Relaxed structures from a DFT study of Ru on In's site in InSb (F-43m)

They can include metastable forms and reference structures, such as a clean host or a free molecule. Learned potentials proposed many of the starting structures, and made any amorphous part.

A periodic cell (In63RuSb64, charge +1), relaxed in r2SCAN+rVV10:
128
Lattice="-13.0415 0 13.0415 0 13.0415 13.0415 -13.0415 13.0415 0" pbc="T T T"
In -3.223 3.224 0.022
In -6.515 6.522 0.005
In -3.238 0.021 3.236
In -0.023 3.224 3.219
In -13.036 9.824 3.233
In -9.818 13.042 3.223
In -6.53 3.276 3.267
In -9.781 6.535 3.262
In -3.27 6.534 3.27
In -6.519 9.787 3.268
Sb -4.893 4.899 4.892
Sb -8.151 8.16 4.891
Sb -11.413 11.422 4.893
Sb -14.673 14.672 4.898
In -6.521 0.012 6.521
In -9.777 3.277 6.516
In -3.265 3.277 6.526
In -13.04 6.522 6.528
In -6.521 6.532 6.521
In -16.301 9.786 6.526
In -9.775 9.788 6.522
In -3.266 9.787 6.521
In -13.041 13.044 6.531
In -9.786 16.306 6.521
Sb -8.149 4.899 8.149
Sb -11.415 8.16 8.15
Sb -4.89 8.159 8.151
Sb -14.673 11.414 8.154
Sb -8.151 11.426 8.15
Sb -17.928 14.674 8.153
Sb -11.411 14.679 8.153
Sb -14.668 17.939 8.155
In -9.803 0.022 9.804
In -13.021 3.226 9.819
In -6.513 3.277 9.775
In -16.295 6.517 9.789
In -9.773 6.535 9.772
In -3.26 6.534 9.78
In -19.558 9.785 9.784
In -13.041 9.789 9.786
In -6.523 9.787 9.774
In -16.297 13.047 9.786
In -9.784 13.049 9.784
In -3.223 13.04 9.82
In -13.04 16.307 9.785
In -6.521 16.305 9.787
In -9.782 19.569 9.785
Sb -11.411 4.904 11.41
Sb -14.672 8.156 11.411
Sb -8.15 8.16 11.414
Sb -17.927 11.413 11.409
Sb -11.412 11.418 11.412
Sb -4.896 11.421 11.412
Sb -21.182 14.674 11.41
Sb -14.67 14.679 11.412
Sb -8.154 14.678 11.412
Sb -17.927 17.94 11.415
Sb -11.411 17.94 11.413
Sb -14.665 21.205 11.415
In -9.819 3.227 13.018
In -13.042 6.532 13.041
In -6.527 6.522 13.039
In -22.851 9.825 13.05
In -16.297 9.789 13.043
In -9.787 9.788 13.041
In -3.233 9.822 13.033
In -19.551 13.044 13.043
In -13.041 13.049 13.042
In -6.532 13.043 13.042
In -16.297 16.307 13.043
In -9.785 16.306 13.042
In -13.04 19.568 13.043
Ru -13.044 26.077 13.043
Sb -24.609 14.517 14.51
Sb -14.529 24.608 14.528
Sb -14.674 4.904 14.672
Sb -17.932 8.161 14.669
Sb -11.412 8.156 14.671
Sb -21.188 11.422 14.671
Sb -14.67 11.418 14.672
Sb -8.156 11.412 14.673
Sb -17.928 14.679 14.672
Sb -11.412 14.678 14.672
Sb -4.902 14.673 14.674
Sb -21.218 17.909 14.664
Sb -14.67 17.94 14.672
Sb -8.156 17.94 14.669
Sb -17.917 21.214 14.669
Sb -11.415 21.206 14.669
In -9.788 6.516 16.294
In -13.042 9.788 16.298
In -6.525 9.785 16.299
In -16.298 13.05 16.301
In -9.786 13.046 16.298
In -19.562 16.307 16.297
In -13.043 16.307 16.3
In -16.299 19.57 16.3
Sb -14.669 8.16 17.932
Sb -17.931 11.426 17.933
Sb -11.409 11.413 17.928
Sb -21.213 14.68 17.91
Sb -14.67 14.679 17.931
Sb -8.156 14.673 17.93
Sb -24.46 17.906 17.903
Sb -17.932 17.938 17.932
Sb -11.415 17.941 17.929
Sb -21.194 21.186 17.927
Sb -14.67 21.214 17.919
Sb -17.917 24.454 17.916
In -13.043 6.52 19.555
In -9.781 9.784 19.557
In -13.041 13.043 19.553
In -19.562 13.054 19.563
In -16.298 16.306 19.563
In -19.562 19.566 19.563
Sb -14.669 11.422 21.191
Sb -17.909 14.678 21.216
Sb -11.411 14.673 21.184
Sb -21.191 17.936 21.192
Sb -14.665 17.909 21.219
Sb -24.453 21.211 21.205
Sb -17.928 21.187 21.196
Sb -21.206 24.454 21.207
In -13.045 9.823 22.851
Sb -17.906 17.908 24.461
Sb -21.205 21.214 24.457
Sb -14.512 14.519 24.611
Sb -24.597 24.615 24.599

A periodic cell (In63RuSb64, net moment 1 μB), relaxed in r2SCAN+rVV10:
128
Lattice="-13.0415 0 13.0415 0 13.0415 13.0415 -13.0415 13.0415 0" pbc="T T T"
In -3.216 0.008 3.218
In -3.249 6.488 3.25
In -13.049 9.84 3.22
In -13.016 16.245 3.228
In -6.513 9.762 3.259
Sb -4.889 4.877 4.888
Sb -8.149 8.14 4.892
Sb -11.402 11.412 4.896
Sb -14.666 14.671 4.895
In -6.519 0.004 6.521
In -6.521 6.504 6.52
In -16.304 9.791 6.517
In -9.782 9.762 6.528
In -3.26 9.762 6.512
In -13.037 13.039 6.526
In -6.522 13.035 6.519
In -16.297 16.303 6.528
Sb -4.893 8.141 8.148
Sb -8.152 4.877 8.153
Sb -11.414 8.134 8.162
Sb -14.668 11.407 8.155
Sb -8.155 11.407 8.152
Sb -17.927 14.668 8.155
Sb -11.408 14.676 8.155
Sb -14.667 17.938 8.155
In -9.823 0.009 9.824
In -9.791 6.488 9.792
In -3.254 6.53 9.787
In -19.569 9.792 9.782
In -13.044 9.771 9.787
In -6.53 9.762 9.78
In -16.296 13.041 9.786
In -9.785 13.04 9.786
In -19.554 16.303 9.785
In -13.037 16.309 9.786
In -6.528 16.314 9.784
Sb -11.419 4.847 11.42
Sb -14.666 8.133 11.416
Sb -8.161 8.134 11.414
Sb -17.925 11.407 11.413
Sb -11.412 11.403 11.414
Sb -4.896 11.411 11.399
Sb -21.187 14.671 11.416
Sb -14.667 14.675 11.413
Sb -8.155 14.675 11.411
Sb -17.927 17.938 11.415
Sb -11.412 17.946 11.413
Sb -14.67 21.214 11.411
Ru -13.049 0.017 13.046
In -13.04 6.491 13.042
In -22.869 9.846 13.038
In -16.294 9.772 13.039
In -9.786 9.77 13.045
In -3.219 9.841 13.044
In -19.556 13.038 13.045
In -13.04 13.039 13.042
In -6.526 13.035 13.037
In -3.223 16.241 13.019
In -16.295 16.309 13.044
In -9.786 16.308 13.039
In -19.555 19.567 13.047
In -13.042 19.583 13.041
In -22.854 16.246 13.065
Sb -24.584 14.504 14.534
Sb -14.517 24.615 14.516
Sb -14.661 4.847 14.663
Sb -17.92 8.135 14.668
Sb -11.413 8.133 14.668
Sb -21.186 11.413 14.681
Sb -14.666 11.403 14.671
Sb -8.155 11.405 14.67
Sb -17.925 14.675 14.672
Sb -11.412 14.674 14.669
Sb -4.894 14.668 14.665
Sb -21.203 17.92 14.667
Sb -14.67 17.945 14.67
Sb -8.154 17.937 14.668
Sb -17.912 21.228 14.661
Sb -11.414 21.215 14.67
In -13.036 9.77 16.297
In -6.512 9.792 16.303
In -16.296 13.04 16.297
In -9.786 13.038 16.297
In -22.839 13.054 16.286
In -19.551 16.316 16.299
In -13.043 16.308 16.296
In -6.526 16.301 16.297
In -22.815 19.561 16.306
In -16.296 19.588 16.294
In -9.788 19.571 16.295
Sb -14.667 8.134 17.921
Sb -17.928 11.406 17.927
Sb -11.412 11.406 17.927
Sb -21.196 14.687 17.925
Sb -14.671 14.675 17.927
Sb -8.153 14.666 17.927
Sb -24.452 17.92 17.918
Sb -11.415 17.937 17.929
Sb -17.927 17.957 17.927
Sb -21.191 21.204 17.93
Sb -14.664 21.226 17.914
Sb -17.909 24.469 17.912
In -9.777 9.792 19.568
In -13.046 13.036 19.556
In -22.822 16.316 19.573
In -16.3 16.315 19.553
In -9.783 16.302 19.554
In -26.074 19.567 19.568
In -19.561 19.58 19.563
In -13.048 19.567 19.557
Sb -14.68 11.411 21.187
Sb -17.927 14.684 21.196
Sb -11.415 14.669 21.186
Sb -14.668 17.919 21.205
Sb -21.194 17.957 21.198
Sb -24.46 21.229 21.212
Sb -17.931 21.204 21.196
Sb -21.211 24.47 21.213
In -16.286 13.052 22.837
In -22.828 19.589 22.831
In -16.305 19.559 22.82
In -13.034 9.843 22.866
In -13.062 16.247 22.853
Sb -17.916 17.918 24.458
Sb -21.212 21.23 24.466
Sb -14.534 14.505 24.578
Sb -24.613 24.629 24.612
In -19.567 19.567 26.077

A periodic cell (In26RuSb27, net moment 1 μB), relaxed in HSE06:
54
Lattice="9.7811 0 -9.7811 0 9.7811 -9.7811 9.7811 9.7811 0" pbc="T T T"
Sb 18.075 18.101 -18.087
Sb 11.316 11.21 -18.019
Sb 14.675 14.679 -17.947
In 9.778 6.587 -16.332
In 13.053 9.799 -16.29
In 9.814 12.989 -16.325
In 16.307 13.056 -16.307
In 13.049 16.299 -16.296
Sb 11.426 8.153 -14.662
Sb 8.163 11.416 -14.654
Sb 14.67 11.441 -14.671
Sb 11.402 14.68 -14.666
Sb 17.946 14.676 -14.674
Sb 14.673 17.95 -14.67
In 16.284 9.79 -13.059
In 9.787 9.77 -13.031
In 6.531 13.062 -13.03
In 13.037 13.057 -13.032
In 16.298 16.297 -13.041
Sb 11.409 4.848 -11.405
Sb 8.159 8.132 -11.405
Sb 14.658 8.15 -11.426
Sb 4.908 11.413 -11.398
Sb 11.407 11.417 -11.408
Sb 8.157 14.698 -11.407
Sb 14.669 14.676 -11.389
Sb 18.023 11.191 -11.325
Sb 11.255 18.1 -11.27
Ru 9.78 0.035 -9.783
In 9.783 6.487 -9.78
In 3.224 6.589 -9.775
In 16.333 6.582 -9.779
In 6.534 9.769 -9.776
In 13.029 9.767 -9.787
In 3.232 12.985 -9.752
In 16.337 12.982 -9.792
In 9.779 13.055 -9.781
Sb 8.159 4.848 -8.151
Sb 11.404 8.132 -8.155
Sb 8.153 11.417 -8.153
Sb 14.652 11.409 -8.16
Sb 11.403 14.695 -8.155
Sb 4.903 8.154 -8.135
In 6.553 0.041 -6.547
In 3.254 3.282 -6.527
In 6.53 6.497 -6.527
In 9.774 9.768 -6.53
Sb 4.891 4.883 -4.889
Sb 8.136 8.149 -4.901
Sb 11.402 11.411 -4.91
In 3.252 6.497 -3.253
In 3.232 0.042 -3.229
In 9.789 6.58 -3.234
In 9.764 12.985 -3.229

A periodic cell (In26RuSb27, charge -1), relaxed in HSE06:
54
Lattice="9.7811 0 -9.7811 0 9.7811 -9.7811 9.7811 9.7811 0" pbc="T T T"
In 13.007 12.96 -19.493
In 16.372 16.394 -19.532
Sb 18.164 18.17 -18.172
Sb 14.681 14.695 -17.956
Sb 11.387 11.162 -17.937
In 19.531 16.397 -16.369
In 9.847 12.969 -16.323
In 16.306 13.075 -16.305
In 13.059 16.302 -16.288
Sb 11.422 8.131 -14.657
Sb 8.157 11.412 -14.665
Sb 14.668 11.456 -14.673
Sb 11.396 14.696 -14.66
Sb 17.956 14.692 -14.676
Sb 14.674 17.978 -14.669
In 16.288 16.3 -13.05
In 13.014 6.473 -13.015
In 9.789 9.773 -13.038
In 6.529 13.05 -13.028
In 19.504 12.953 -13.005
In 13.042 13.076 -13.031
In 9.818 16.391 -12.979
Sb 11.395 4.808 -11.395
Sb 8.158 8.134 -11.405
Sb 14.655 8.128 -11.425
Sb 17.958 11.118 -11.401
Sb 4.892 11.41 -11.4
Sb 11.41 11.42 -11.409
Sb 8.151 14.704 -11.416
Sb 14.669 14.692 -11.376
Sb 11.166 18.169 -11.184
Ru 9.786 0.221 -9.779
In 9.782 6.476 -9.78
In 3.185 6.617 -9.803
In 6.525 9.772 -9.774
In 13.038 9.769 -9.788
In 16.35 12.944 -9.839
In 9.778 13.066 -9.782
Sb 8.168 4.808 -8.166
Sb 11.405 8.131 -8.156
Sb 8.151 11.42 -8.152
Sb 14.666 11.407 -8.159
Sb 4.903 8.133 -8.138
Sb 11.408 14.699 -8.148
In 6.596 0.005 -6.591
In 6.545 6.473 -6.549
In 3.32 9.767 -6.458
In 9.774 9.77 -6.523
In 13.036 13.053 -6.529
Sb 4.891 4.882 -4.889
Sb 8.138 8.127 -4.907
Sb 11.406 11.41 -4.899
In 6.451 9.759 -3.332
In 3.187 0.005 -3.187

A periodic cell (In26RuSb27, charge -3), relaxed in HSE06 with forces of up to 0.11 eV/Å left:
54
Lattice="9.7811 0 -9.7811 0 9.7811 -9.7811 9.7811 9.7811 0" pbc="T T T"
In 12.984 12.995 -19.462
In 16.386 16.342 -19.48
Sb 18.212 18.071 -18.183
Sb 11.26 11.233 -18.066
Sb 14.666 14.685 -17.933
In 19.492 16.332 -16.362
In 16.43 19.517 -16.425
In 12.991 9.868 -16.34
In 9.874 13.001 -16.349
In 16.271 13.051 -16.276
In 13.081 16.313 -16.271
Sb 11.412 8.13 -14.711
Sb 8.164 11.418 -14.701
Sb 14.678 11.381 -14.667
Sb 11.426 14.678 -14.685
Sb 17.911 14.696 -14.666
Sb 14.668 18.04 -14.674
In 9.794 9.768 -13.067
In 13.074 13.048 -13.067
In 16.26 16.323 -13.072
In 13.027 6.54 -13.012
In 16.359 9.856 -12.995
In 6.516 13.022 -13.036
In 19.457 13.006 -13.007
In 9.871 16.325 -12.975
In 12.91 19.52 -12.922
Sb 11.408 4.839 -11.417
Sb 8.148 8.144 -11.411
Sb 14.725 8.132 -11.405
Sb 4.851 11.413 -11.394
Sb 11.419 11.414 -11.419
Sb 8.138 14.682 -11.428
Sb 14.67 14.697 -11.415
Sb 18.083 11.238 -11.281
Sb 11.134 18.076 -11.155
In 16.349 12.996 -9.889
Ru 9.777 0.089 -9.781
In 9.78 6.48 -9.781
In 6.493 9.769 -9.765
In 13.069 9.766 -9.793
In 9.784 13.069 -9.776
In 12.96 16.347 -9.85
Sb 8.142 4.84 -8.154
Sb 11.412 8.141 -8.15
Sb 14.711 11.414 -8.171
Sb 4.841 8.136 -8.148
Sb 8.143 11.414 -8.141
Sb 11.433 14.678 -8.125
In 3.277 3.237 -6.516
In 6.541 6.541 -6.539
In 9.77 9.766 -6.49
Sb 4.893 4.901 -4.886
Sb 11.394 11.423 -4.862
Sb 8.158 8.124 -4.842

A periodic cell (In26RuSb27, charge -2, net moment 1 μB), relaxed in HSE06:
54
Lattice="9.7811 0 -9.7811 0 9.7811 -9.7811 9.7811 9.7811 0" pbc="T T T"
In 13.006 12.984 -19.472
In 16.376 16.368 -19.508
Sb 18.185 18.108 -18.183
Sb 11.34 11.233 -17.983
Sb 14.676 14.699 -17.943
In 19.509 16.366 -16.371
In 16.413 19.544 -16.406
In 13.045 9.806 -16.293
In 9.868 12.995 -16.323
In 16.287 13.065 -16.29
In 13.07 16.317 -16.278
Sb 11.418 8.126 -14.681
Sb 8.166 11.414 -14.682
Sb 14.668 11.416 -14.674
Sb 11.413 14.699 -14.664
Sb 17.936 14.699 -14.675
Sb 14.672 18.017 -14.671
In 9.794 9.768 -13.05
In 16.295 9.809 -13.052
In 16.274 16.316 -13.062
In 13.02 6.494 -13.017
In 6.526 13.03 -13.03
In 19.473 12.982 -13.01
In 13.058 13.065 -13.048
In 9.838 16.363 -12.977
In 12.931 19.545 -12.936
Sb 11.403 4.817 -11.407
Sb 8.157 8.136 -11.405
Sb 14.685 8.128 -11.421
Sb 4.874 11.411 -11.393
Sb 11.415 11.418 -11.414
Sb 8.143 14.691 -11.421
Sb 14.669 14.699 -11.393
Sb 18.014 11.2 -11.348
Sb 11.15 18.108 -11.169
In 16.347 12.971 -9.87
Ru 9.792 0.158 -9.772
In 9.781 6.467 -9.781
In 6.512 9.768 -9.769
In 13.051 9.764 -9.793
In 9.781 13.066 -9.78
In 12.962 16.372 -9.828
Sb 8.155 4.818 -8.158
Sb 11.404 8.134 -8.158
Sb 14.687 11.408 -8.169
Sb 4.877 8.13 -8.143
Sb 8.146 11.419 -8.147
Sb 11.42 14.685 -8.138
In 6.542 6.495 -6.544
In 9.768 9.766 -6.511
In 13.043 13.029 -6.525
Sb 4.891 4.88 -4.889
Sb 8.141 8.126 -4.88
Sb 11.395 11.414 -4.881

A periodic cell (In26RuSb27, charge +1), relaxed in DD-RSH-CAM:
54
Lattice="9.7811 0 -9.7811 0 9.7811 -9.7811 9.7811 9.7811 0" pbc="T T T"
Sb 11.22 11.242 -18.127
Sb 18.032 18.069 -18.034
Sb 14.663 14.65 -17.936
In 9.791 6.555 -16.309
In 13.007 9.809 -16.338
In 13.039 16.288 -16.306
Sb 11.416 8.167 -14.669
Sb 8.155 11.408 -14.651
Sb 14.673 11.432 -14.672
Sb 11.407 14.65 -14.683
Sb 17.935 14.655 -14.664
Sb 14.671 17.911 -14.672
In 9.783 9.774 -13.027
In 16.338 9.805 -13.003
In 13.031 13.04 -13.033
In 16.305 16.289 -13.036
Sb 11.412 4.908 -11.413
Sb 8.148 8.142 -11.415
Sb 14.667 8.166 -11.413
Sb 4.915 11.409 -11.405
Sb 11.407 11.409 -11.408
Sb 8.167 14.683 -11.397
Sb 14.676 14.653 -11.408
Sb 11.314 18.07 -11.306
Sb 18.115 11.254 -11.222
In 9.781 6.533 -9.78
In 3.253 6.555 -9.763
In 16.314 6.551 -9.79
In 6.539 9.774 -9.778
In 13.024 9.773 -9.781
In 9.782 13.034 -9.778
Ru 9.774 19.469 -9.787
In 6.546 3.237 -9.748
Sb 8.155 11.409 -8.152
Sb 14.646 11.407 -8.154
Sb 11.397 14.682 -8.163
Sb 8.148 4.907 -8.15
Sb 11.412 8.142 -8.147
Sb 4.898 8.167 -8.144
In 9.754 3.232 -6.556
In 6.517 0.043 -6.516
In 3.253 3.291 -6.523
In 6.511 6.531 -6.501
In 9.779 9.773 -6.531
In 6.532 13.041 -6.529
Sb 4.891 4.887 -4.889
Sb 8.15 8.163 -4.888
Sb 11.407 11.407 -4.91
In 3.268 0.044 -3.261
In 6.532 3.292 -3.251
In 3.276 6.532 -3.273
In 0.029 3.236 -3.228
In 9.783 6.55 -3.248
In 3.229 3.234 -0.03

A periodic cell (In26RuSb27, net moment 1 μB), relaxed in DD-RSH-CAM:
54
Lattice="9.7811 0 -9.7811 0 9.7811 -9.7811 9.7811 9.7811 0" pbc="T T T"
In 13.01 12.981 -19.523
Sb 18.067 18.103 -18.078
Sb 11.315 11.202 -18.02
Sb 14.678 14.68 -17.949
In 9.776 6.59 -16.332
In 13.053 9.807 -16.291
In 9.824 12.986 -16.328
In 16.307 13.057 -16.308
In 13.049 16.298 -16.297
Sb 11.429 8.154 -14.664
Sb 8.165 11.419 -14.655
Sb 14.67 11.444 -14.671
Sb 11.4 14.681 -14.664
Sb 17.948 14.677 -14.676
Sb 14.673 17.949 -14.67
In 16.284 9.797 -13.059
In 9.787 9.769 -13.032
In 6.532 13.062 -13.029
In 13.036 13.058 -13.031
In 16.298 16.296 -13.041
Sb 11.409 4.842 -11.404
Sb 8.159 8.132 -11.405
Sb 14.66 8.15 -11.429
Sb 4.906 11.416 -11.396
Sb 11.407 11.416 -11.408
Sb 8.157 14.701 -11.408
Sb 14.667 14.677 -11.387
Sb 18.022 11.186 -11.327
Sb 11.263 18.102 -11.279
Ru 9.778 0.022 -9.785
In 9.783 6.484 -9.78
In 3.224 6.593 -9.777
In 16.334 6.586 -9.776
In 6.533 9.768 -9.776
In 13.03 9.766 -9.787
In 16.34 12.979 -9.8
In 9.779 13.055 -9.781
Sb 8.16 4.843 -8.151
Sb 11.404 8.131 -8.156
Sb 8.153 11.416 -8.154
Sb 14.652 11.41 -8.162
Sb 11.402 14.697 -8.155
Sb 4.901 8.155 -8.132
In 6.55 0.043 -6.543
In 3.253 3.283 -6.527
In 6.531 6.497 -6.529
In 9.773 9.767 -6.529
Sb 4.891 4.884 -4.889
Sb 8.133 8.149 -4.899
Sb 11.4 11.413 -4.909
In 3.25 6.496 -3.251
In 3.235 0.043 -3.232
In 9.792 6.583 -3.233
In 9.757 12.983 -3.227

A periodic cell (In26RuSb27, charge -1), relaxed in DD-RSH-CAM:
54
Lattice="9.7811 0 -9.7811 0 9.7811 -9.7811 9.7811 9.7811 0" pbc="T T T"
In 13.003 12.956 -19.488
In 16.376 16.397 -19.527
Sb 18.171 18.176 -18.179
Sb 14.68 14.696 -17.96
Sb 11.389 11.155 -17.936
In 6.601 9.78 -16.378
In 19.525 16.4 -16.373
In 9.852 12.965 -16.327
In 16.307 13.078 -16.306
In 13.061 16.303 -16.287
Sb 11.421 8.129 -14.659
Sb 8.156 11.413 -14.668
Sb 14.668 11.462 -14.674
Sb 11.393 14.697 -14.661
Sb 17.96 14.693 -14.675
Sb 14.674 17.983 -14.669
In 16.287 16.3 -13.051
In 13.012 6.471 -13.014
In 3.182 9.78 -12.962
In 9.788 9.773 -13.039
In 19.498 12.949 -13.002
In 6.529 13.05 -13.028
In 13.041 13.079 -13.029
In 9.823 16.394 -12.975
Sb 11.394 4.803 -11.395
Sb 8.158 8.133 -11.405
Sb 14.657 8.126 -11.424
Sb 17.956 11.111 -11.403
Sb 4.889 11.41 -11.401
Sb 11.409 11.421 -11.409
Sb 8.15 14.707 -11.416
Sb 14.67 14.693 -11.371
Sb 11.16 18.174 -11.177
Ru 9.786 0.232 -9.779
In 9.781 6.474 -9.78
In 6.524 9.772 -9.774
In 13.039 9.769 -9.787
In 16.353 12.94 -9.845
In 9.778 13.068 -9.782
In 12.962 16.401 -9.809
Sb 8.168 4.803 -8.167
Sb 11.405 8.13 -8.156
Sb 8.152 11.42 -8.152
Sb 14.669 11.408 -8.158
Sb 4.902 8.131 -8.14
Sb 11.408 14.702 -8.147
In 6.547 6.472 -6.55
In 3.323 9.766 -6.455
In 9.774 9.77 -6.521
In 13.036 13.053 -6.529
Sb 4.891 4.883 -4.889
Sb 8.139 8.124 -4.905
Sb 11.407 11.41 -4.896
In 6.448 9.759 -3.335

A periodic cell (In26RuSb27, charge -3), relaxed in DD-RSH-CAM:
54
Lattice="9.7811 0 -9.7811 0 9.7811 -9.7811 9.7811 9.7811 0" pbc="T T T"
In 12.977 12.989 -19.453
In 16.394 16.346 -19.474
Sb 18.224 18.078 -18.193
Sb 11.259 11.228 -18.065
Sb 14.667 14.686 -17.939
In 9.883 12.997 -16.356
In 19.488 16.335 -16.369
In 16.443 19.509 -16.436
In 12.988 9.867 -16.344
In 16.269 13.05 -16.276
In 13.082 16.314 -16.27
Sb 11.413 8.129 -14.712
Sb 8.165 11.42 -14.706
Sb 14.675 11.375 -14.669
Sb 11.421 14.681 -14.682
Sb 17.915 14.696 -14.668
Sb 14.667 18.051 -14.674
In 9.793 9.77 -13.07
In 13.074 13.049 -13.068
In 16.259 16.325 -13.074
In 13.029 6.538 -13.014
In 16.36 9.856 -12.994
In 6.518 13.017 -13.036
In 19.453 13.005 -12.999
In 9.873 16.331 -12.967
In 12.898 19.512 -12.908
Sb 11.411 4.841 -11.415
Sb 8.147 8.147 -11.411
Sb 14.728 8.131 -11.405
Sb 4.846 11.416 -11.394
Sb 11.421 11.412 -11.419
Sb 8.14 14.68 -11.425
Sb 14.669 14.697 -11.409
Sb 18.082 11.237 -11.285
Sb 11.123 18.083 -11.143
In 16.358 12.993 -9.895
In 12.952 16.351 -9.855
Ru 9.775 0.104 -9.783
In 9.78 6.48 -9.781
In 6.488 9.77 -9.766
In 13.073 9.767 -9.791
In 9.785 13.064 -9.777
Sb 8.143 4.841 -8.151
Sb 11.412 8.142 -8.15
Sb 14.716 11.415 -8.17
Sb 4.839 8.134 -8.147
Sb 8.142 11.412 -8.14
Sb 11.432 14.676 -8.127
In 6.539 6.539 -6.538
In 9.771 9.767 -6.489
In 13.056 13.013 -6.516
Sb 4.893 4.898 -4.887
Sb 11.394 11.423 -4.856
Sb 8.158 8.124 -4.841

A periodic cell (In26RuSb27, charge -3, net moment 2 μB), relaxed in DD-RSH-CAM:
54
Lattice="9.7811 0 -9.7811 0 9.7811 -9.7811 9.7811 9.7811 0" pbc="T T T"
In 12.995 12.986 -19.476
In 16.385 16.357 -19.456
Sb 18.133 18.124 -18.137
Sb 11.315 11.27 -18.019
Sb 14.666 14.676 -17.948
In 19.463 16.362 -16.383
In 16.39 19.473 -16.386
In 13.008 9.828 -16.329
In 9.862 12.989 -16.341
In 16.275 13.055 -16.279
In 13.066 16.296 -16.282
Sb 11.405 8.123 -14.707
Sb 8.144 11.413 -14.702
Sb 14.669 11.378 -14.674
Sb 11.404 14.675 -14.679
Sb 17.94 14.684 -14.669
Sb 14.67 17.979 -14.672
In 9.789 9.778 -13.07
In 13.067 13.054 -13.064
In 16.277 16.303 -13.061
In 13.031 6.53 -13.02
In 16.336 9.833 -13.012
In 6.532 13.03 -13.023
In 19.47 12.984 -12.998
In 9.889 16.353 -12.966
In 12.951 19.475 -12.958
Sb 11.41 4.844 -11.417
Sb 14.718 8.127 -11.404
Sb 8.149 8.151 -11.41
Sb 4.853 11.412 -11.416
Sb 11.421 11.412 -11.417
Sb 8.15 14.704 -11.414
Sb 14.671 14.684 -11.394
Sb 18.038 11.247 -11.311
Sb 11.2 18.123 -11.217
In 16.351 12.981 -9.876
In 12.952 16.366 -9.878
Ru 9.794 0.131 -9.77
In 9.781 6.485 -9.78
In 6.487 9.778 -9.771
In 13.077 9.775 -9.787
In 9.783 13.064 -9.778
Sb 8.144 4.844 -8.152
Sb 4.849 8.126 -8.155
Sb 11.412 8.149 -8.151
Sb 8.143 11.412 -8.142
Sb 14.709 11.415 -8.148
Sb 11.417 14.701 -8.142
In 6.538 6.53 -6.534
In 9.775 9.776 -6.487
In 13.039 13.028 -6.529
Sb 4.893 4.891 -4.887
Sb 11.415 11.418 -4.859
Sb 8.158 8.125 -4.848

A periodic cell (In26RuSb27, charge -2, net moment 1 μB), relaxed in DD-RSH-CAM:
54
Lattice="9.7811 0 -9.7811 0 9.7811 -9.7811 9.7811 9.7811 0" pbc="T T T"
In 13.005 12.983 -19.468
In 16.377 16.369 -19.503
Sb 18.188 18.105 -18.185
Sb 11.338 11.236 -17.984
Sb 14.675 14.7 -17.944
In 19.504 16.367 -16.373
In 16.417 19.538 -16.411
In 13.043 9.808 -16.295
In 9.871 12.994 -16.323
In 16.288 13.067 -16.291
In 13.071 16.319 -16.277
Sb 11.418 8.123 -14.684
Sb 8.165 11.414 -14.684
Sb 14.667 11.416 -14.674
Sb 11.412 14.701 -14.665
Sb 17.937 14.701 -14.675
Sb 14.672 18.023 -14.671
In 9.794 9.768 -13.052
In 16.297 9.812 -13.05
In 16.273 16.318 -13.063
In 13.019 6.494 -13.015
In 6.526 13.03 -13.03
In 19.468 12.981 -13.01
In 13.058 13.067 -13.047
In 9.843 16.364 -12.975
In 12.927 19.539 -12.932
Sb 11.403 4.813 -11.408
Sb 8.158 8.136 -11.405
Sb 14.688 8.126 -11.422
Sb 4.871 11.411 -11.394
Sb 11.415 11.418 -11.413
Sb 8.142 14.693 -11.422
Sb 14.669 14.7 -11.391
Sb 18.017 11.202 -11.346
Sb 11.148 18.106 -11.167
In 16.348 12.97 -9.875
Ru 9.793 0.158 -9.77
In 9.781 6.464 -9.781
In 6.511 9.768 -9.769
In 13.053 9.764 -9.793
In 9.781 13.069 -9.78
In 12.96 16.373 -9.832
Sb 8.154 4.814 -8.158
Sb 11.403 8.134 -8.158
Sb 14.69 11.409 -8.168
Sb 4.875 8.128 -8.143
Sb 8.146 11.419 -8.147
Sb 11.421 14.688 -8.136
In 6.543 6.495 -6.545
In 9.768 9.766 -6.509
In 13.043 13.028 -6.525
Sb 4.892 4.882 -4.889
Sb 8.14 8.125 -4.877
Sb 11.395 11.414 -4.879

A periodic cell (In26RuSb27, charge -1, net moment 2 μB), relaxed in DD-RSH-CAM with forces of up to 0.12 eV/Å left:
54
Lattice="9.7811 0 -9.7811 0 9.7811 -9.7811 9.7811 9.7811 0" pbc="T T T"
In 12.996 13.012 -19.508
In 16.336 16.326 -19.539
Sb 11.265 11.286 -18.067
Sb 18.095 17.996 -18.08
Sb 14.669 14.678 -17.936
In 6.601 9.783 -16.372
In 12.989 9.858 -16.35
In 9.836 13.02 -16.341
In 16.289 13.044 -16.293
In 13.059 16.314 -16.287
In 19.548 16.32 -16.324
Sb 11.426 8.155 -14.693
Sb 8.171 11.42 -14.683
Sb 14.669 11.398 -14.673
Sb 11.414 14.679 -14.672
Sb 17.925 14.682 -14.673
Sb 14.67 17.991 -14.671
In 9.789 9.77 -13.051
In 16.284 16.317 -13.053
In 13.043 6.536 -13.036
In 16.35 9.856 -12.995
In 6.518 13.033 -13.042
In 13.052 13.044 -13.05
In 19.512 13.027 -13.007
In 9.805 16.322 -13.014
Sb 11.42 4.874 -11.419
Sb 8.155 8.145 -11.407
Sb 14.699 8.156 -11.422
Sb 4.877 11.417 -11.391
Sb 11.415 11.408 -11.413
Sb 8.145 14.667 -11.418
Sb 14.669 14.682 -11.408
Sb 18.07 11.297 -11.287
Sb 11.252 17.999 -11.257
In 9.782 6.493 -9.78
In 6.511 9.769 -9.772
In 13.052 9.768 -9.787
In 9.782 13.045 -9.78
In 16.344 13.019 -9.831
In 13.009 16.328 -9.792
Ru 9.772 19.528 -9.788
Sb 11.406 8.144 -8.154
Sb 14.689 11.413 -8.17
Sb 8.143 4.875 -8.142
Sb 4.866 8.158 -8.135
Sb 8.148 11.409 -8.148
Sb 11.421 14.661 -8.139
In 3.272 3.247 -6.514
In 6.523 6.536 -6.519
In 9.774 9.769 -6.509
Sb 4.892 4.892 -4.888
Sb 8.139 8.154 -4.864
Sb 11.392 11.419 -4.878
In 3.184 0.005 -3.184
